First-principles data

1. Sn2TaNbO7 (Cm), +2% [001] uniaxial strain: DFT-r2SCAN volume 14.3 Å3/atom
2. L12 Fe3Ge, biaxial ε_∥ = +1.6%, (001) plane: DFT-r2SCAN volume 12.4 Å3/atom; vs measured: unstrained Fe3Ge (P63/mmc): volume = 12.21 Å³/atom (diffraction)
3. wurtzite aluminium antimonide, biaxial ε_∥ = -2.25%, (0001) plane: DFT-r2SCAN lowest q = 0 optical phonon frequency ν_opt (minus sign if imaginary) 50.11 cm^-1, average lattice thermal conductivity at 300 K 47.23 W/(m·K), lattice thermal conductivity perpendicular to the c axis at 300 K 46.86 W/(m·K), lattice thermal conductivity in the c direction at 300 K 47.98 W/(m·K), κ_l,avg (300 K, no isotope scattering) 48.55 W/(m·K); vs measured: unstrained AlSb (F-43m): thermal conductivity = 57 W/(m K) (300 K, handbook value), thermal conductivity = 0.57 W/(cm K) (300 K, lattice part)
4. K2NaLiZn2S4 (C222): DFT-r2SCAN average electron effective mass 0.28 m0
5. Ag2ZnGeS4 (I-42m): PET-MAD-S 1.6 (machine-learned potential) formation energy -0.49 eV per atom; vs measured: Ag2ZnGeS4 (phase not stated): formation enthalpy = -448.9 kJ/mol, or -0.5816 eV/atom (298.15 K, from equilibrium with GeS, Ge and ZnS, extrapolated from about 500 K, EMF of galvanic cells)
6. Zr2CuSn (P4/mmm), cell parameters taken from Ti2CuSn: HSE12s lowest q = 0 optical phonon frequency ν_opt (minus sign if imaginary) 142.6 cm^-1
7. RhCuAs (F-43m): LDA (VWN) electronic density of states near the Fermi level (within about 0.2 eV) 0.645 states/eV per atom, average v_F 6.013 10⁵ m/s
8. Mo2RuNi (Pmm2): optB86b-vdW volume 13.8 Å3/atom
9. HfTaGe4 (C2/m): DFT-PBEsol electronic density of states near the Fermi level (within about 0.2 eV) 0.445 states/eV per atom, arithmetic mean of the Voigt and Reuss shear moduli 94.50 GPa, VRH Young's modulus 230.3 GPa, ν_VRH 0.218, speed of sound (longitudinal, polycrystalline) 4.935 km s⁻¹, polycrystalline transverse sound velocity 2.962 km s⁻¹
10. antifluorite dilithium oxide: DSH calculated minimum direct band gap 9.335 eV
11. SnZr3STe7 (P3m1), -3.6% biaxial strain in the (0001) plane: DFT-HSE06 electronic density of states near the Fermi level (within about 0.4 eV) 0.244 states/eV per atom
12. Pb3PtS7Te (R3m): rev-vdW-DF2 formation energy -0.24 eV per atom
13. CsI2 (C2/m), biaxial ε_∥ = +2%, (100) plane: PET-OMAD-S (machine-learned potential) elastic strain energy 1.597 meV/atom, mean biaxial stress (tension positive) 0.230 GPa
14. PtZn2Cu4 (I4/mmm): LDA (VWN) electronic density of states near the Fermi level (within about 0.2 eV) 0.202 states/eV per atom
15. spinel titanium disulphide: GFN1-xTB (tight binding) volume 18.8 Å3/atom; vs measured: TiS2 (C2/m): volume = 39.12 Å³/atom (diffraction)
16. ZrCuAl2 (Cmcm): DFT-r2SCAN formation energy -0.45 eV per atom